First-principles data

cubic NiGaSn (space group #216); WC; density of states within about 0.2 eV of the Fermi level: 0.369 states/eV per atom; mean Fermi velocity: 8.869 10⁵ m/s
orthorhombic CrAu₅ (space group #65), under biaxial strain of -1.5% in the (001) plane; DFT-HSE06; density of states within about 0.4 eV of the Fermi level: 0.219 states/eV per atom; largest spin moment on one atom: 4.106 μB
In2GaP3 (space group I-4m2), at 8 GPa; DFT-r2SCAN; change in volume: -8.531 %
VPd2Cu (space group P4/mmm); DFT-r2SCAN (remark: without LO-TO splitting); highest zone-center phonon: 261 cm⁻¹
trigonal Ta₂VSiC₄ (space group #156); MACE-MPA-0 (machine-learned potential); volume: 12.5 Å³ per atom
triclinic Cs₃CuF₆ (space group #2), at a pressure of 2 GPa; HISS; magnetic moment: 0.20 μB per atom
Ru4NiPd3Si4 (space group I-42m); DFT-PBEsol; magnetic moment: 0.10 μB per atom
Ba2SeH2 (space group P-3m1); r2SCAN+D4; hole mass (harmonic mean over directions): 0.710 m_e
cubic BaSrNb₂O₆ (space group #225), at a pressure of 7.5 GPa; AM05 (remark: without LO-TO splitting); highest zone-center phonon: 786 cm⁻¹
orthorhombic CsAsO₃ (space group #59); DFT-r2SCAN; volume: 19.7 Å³ per atom
tetragonal ZrTiPt₂Si₂ (space group #115); DFT (LDA); hole mass (harmonic mean over directions): 0.623 m_e; shear modulus (Hill average): 72.69 GPa; Young's modulus (Hill average): 192.3 GPa; elastic constant C11: 290.2 GPa; elastic constant C12: 106.7 GPa
TaWPd6 (space group Cmmm); DFT-HSE06; volume: 14.9 Å³ per atom
orthorhombic Ag₂O₃ (space group #43), +3% uniaxial deformation along [001], cell otherwise fixed; DFT-HSE06; computed smallest direct gap: 2.119 eV; energy relative to the unstrained cell: 2.499 meV/atom; uniaxial stress, positive in tension: 2.032 GPa
In2Al2NAs3 (space group P3m1); GFN1-xTB (tight binding); lowest optical phonon at the zone centre (negative if imaginary): -31.87 cm⁻¹
triclinic BaCu₂GeS₃Se (space group #1), under biaxial strain of -1% in the (100) plane; r2SCAN+D3(BJ); volume: 22.2 Å³ per atom
cubic Ti₂WZn (space group #225); r2SCAN+SOC; density of states within about 0.2 eV of the Fermi level: 0.883 states/eV per atom; mean Fermi velocity: 3.015 10⁵ m/s
K2SnF6 (space group P-31m); DFT-PBEsol; computed smallest direct gap: 5.529 eV
rhombohedral CdGa₄P₄Se (space group #160), [0001] axis strained uniaxially by -0.5%; DFT-r2SCAN (remark: without LO-TO splitting); highest zone-center phonon: 377 cm⁻¹
monoclinic AlGaTeSe₂ (space group #8); r2SCAN+rVV10; computed band gap: 0.37 eV
monoclinic ordered In₀.₇₅Al₀.₂₅N (space group #6); GW (G0W0@HSE06); computed band gap: 1.55 eV
monoclinic BaZnGa (space group #12); DFT-PBEsol; bulk modulus: 34 GPa
trigonal GaAl₃N₃P (space group #156); DFT-r2SCAN; density of states within about 0.2 eV of the Fermi level: 0.132 states/eV per atom
tetragonal BAl₄Sb₅ (space group #82); GW (G0W0@PBEsol); computed band gap: 1.41 eV
Cu2ZnSnS4 (space group I-4), +3% uniaxial strain along [001]; GW (G0W0@r2SCAN); computed band gap: 0.84 eV
tetragonal BaCaBiF (space group #129); DFT-PBEsol (remark: doubtful); mean electronic relative permittivity: 7.424; long-wavelength refractive index (mean over directions): 2.725
triclinic ordered CaBr₃.₅Cl₀.₅ (space group #1); DFT-PBEsol; volume: 30.1 Å³ per atom
cubic PdCuZn₂ (space group #225); AM05; computed band gap: 0.00 eV
rhombohedral Pb₂TeI₂ (space group #166); r2SCAN+rVV10; lattice constant a: 4.573 Å; lattice constant c: 32.37 Å; density: 6.765 g/cm³; mean distance to the nearest neighbour: 3.240 Å
CaInSiH (space group P3m1); RPA@r2SCAN; formation energy: -0.22 eV per atom
rutile MoO₂ (space group #136); SevenNet-l3i5 (machine-learned potential); volume: 12.2 Å³ per atom; vs observed: volume 11.02 Å³/atom (diffraction)
rhombohedral B₃Al₂P₂Sb₃ (space group #160); DFT-PBEsol; electron effective mass: 0.36 electron masses
tetragonal SrAg₂S₂ (space group #141), +2% uniaxial deformation along [110], cell otherwise fixed; M08-SO; computed band gap: 4.83 eV